Computed values

LuO4Ta in No. 65, on the lattice of ScTaO4
functional: GGA-PBEsol
lowest ω_opt(Γ) (< 0 if imaginary): -61.25 cm⁻¹
average high-frequency dielectric constant: 4.897
measured: unstrained LuO4Ta (M'-type fergusonite, P2/a, P2/c): electronic permittivity = 4.18 (ceramic, 300 K, infrared reflectivity fit)

NbSe2, sheet
functional: CHGNet 0.3.0 (machine-learned potential)
lowest ω_opt(Γ) (< 0 if imaginary): 77.48 cm⁻¹

VYZr2 in No. 156
functional: MACE-MPA-0 (machine-learned potential)
lowest ω_opt(Γ) (< 0 if imaginary): -29.68 cm⁻¹

AgF2H in No. 166
functional: r²SCAN+D4
lowest ω_opt(Γ) (< 0 if imaginary): 118.3 cm⁻¹

AlAsO4 in No. 154
functional: GGA-PBEsol
lowest ω_opt(Γ) (< 0 if imaginary): 47.00 cm⁻¹
average high-frequency dielectric constant: 2.750
isotropically averaged refractive index n(λ → ∞): 1.658
n_e − n_o: 0.016
measured: refractive index = 1.596 (trigonal, at 589.6 nm)

CdHgTe3Zn in No. 156, -1.2% biaxial strain in the (0001) plane
functional: Stillinger-Weber (force field)
lowest ω_opt(Γ) (< 0 if imaginary): 35.58 cm⁻¹

KMgP in P4/nmm, -4.5% biaxial strain in the (110) plane, other dimensions held
functional: GGA-PBEsol
lowest ω_opt(Γ) (< 0 if imaginary): 109.9 cm⁻¹
average high-frequency dielectric constant: 6.040
isotropically averaged refractive index n(λ → ∞): 2.458

trigonal Te in P3121, -0.5% biaxial strain in the (0001) plane
functional: PET-MAD-S 1.6 (machine-learned potential)
lowest ω_opt(Γ) (< 0 if imaginary): 84.64 cm⁻¹

BN in No. 187, +4.5% biaxial strain in the (0001) plane, other dimensions held
functional: rev-vdW-DF2
lowest ω_opt(Γ) (< 0 if imaginary): 57.15 cm⁻¹

rock-salt CNb in No. 225, -0.8% biaxial strain in the (001) plane
functional: SevenNet-0 (machine-learned potential)
lowest ω_opt(Γ) (< 0 if imaginary): 359.4 cm⁻¹

hcp Pt, +3% biaxial strain in the (0001) plane
functional: EAM (force field)
lowest ω_opt(Γ) (< 0 if imaginary): 63.11 cm⁻¹

Ga7InSb8 in No. 156
functional: PET-MAD-S 1.6+D3(BJ) (machine-learned potential)
lowest ω_opt(Γ) (< 0 if imaginary): 21.73 cm⁻¹

ClIInNa in No. 160, at 2 GPa
functional: GGA-PBE
lowest ω_opt(Γ) (< 0 if imaginary): 57.35 cm⁻¹
average high-frequency dielectric constant: 4.557

HfO8Si2Sn in No. 119, -3.6% biaxial strain in the (001) plane
functional: MACE-MPA-0 (machine-learned potential)
lowest ω_opt(Γ) (< 0 if imaginary): 95.30 cm⁻¹

PdTe2 in No. 205, at 4 GPa
functional: GGA-PBEsol
lowest ω_opt(Γ) (< 0 if imaginary): 52.83 cm⁻¹

AlAsBSb in No. 156
functional: LDA
lowest ω_opt(Γ) (< 0 if imaginary): 58.83 cm⁻¹

BrClK2 in No. 166, on the lattice of Tl2ClBr
functional: GGA-PBEsol
lowest ω_opt(Γ) (< 0 if imaginary): 81.23 cm⁻¹
average high-frequency dielectric constant: 2.486
isotropically averaged refractive index n(λ → ∞): 1.577
n_e − n_o: -0.003

Bi, 2D sheet
functional: r²SCAN
lowest ω_opt(Γ) (< 0 if imaginary): 116.9 cm⁻¹

P2Se3Y4 in No. 187
functional: MACE-MPA-0 (machine-learned potential)
lowest ω_opt(Γ) (< 0 if imaginary): -28.90 cm⁻¹

CrO4Sr in No. 141
functional: RPBE
lowest ω_opt(Γ) (< 0 if imaginary): 79.16 cm⁻¹

Al2AsP in No. 160
functional: GGA-PBE
lowest ω_opt(Γ) (< 0 if imaginary): 90.04 cm⁻¹
average high-frequency dielectric constant: 8.792

Br5LiNa4 in No. 139
functional: GGA-PBE
lowest ω_opt(Γ) (< 0 if imaginary): -102.0 cm⁻¹
average high-frequency dielectric constant: 2.916

CuSi2Zr in No. 129, -1% biaxial strain in the (001) plane
functional: PET-MAD-S 1.6 (machine-learned potential)
lowest ω_opt(Γ) (< 0 if imaginary): 145.1 cm⁻¹

BiCs3 in No. 225, at 2 GPa
functional: r²SCAN+D3(BJ)-ATM
lowest ω_opt(Γ) (< 0 if imaginary): 51.92 cm⁻¹
average high-frequency dielectric constant: 7.404
isotropically averaged refractive index n(λ → ∞): 2.721
n_e − n_o: 0.000